Simulation summary

| Formula | Space group | experimental value | Theory | Remark | ΔH$_f$ [eV/atom] |
|---|---|---|---|---|---|
| PdRbCsCl$_6$ | #216 | - | MACE-MPA-0 (machine-learned potential) | - | -1.32 |
| MoWSeTe$_3$ | #6 | - | PBEsol | doubtful: it includes the strain energy of another functional's geometry | -0.30 |
| BiPtTe | #198 | - | PBEsol | doubtful: it includes the strain energy of another functional's geometry | -0.26 |
| ferroelectric NbLiO$_3$ | - | formation enthalpy = -1342 kJ/mol, or -2.782 eV/atom (rhombohedral, powder, 298 K, oxide melt solution calorimetry with thermochemical cycle) | PBE | - | -2.59 |